ordered W0.5Mo0.5Se2 (Pmma), isolated sheet, 1 layer; rev-vdW-DF2; calculated min. direct gap 1.500 eV [experiment: bulk W0.5Mo0.5Se2 (alloy, P63/mmc): smallest direct gap = 1.6 eV (80 K, reflectance)]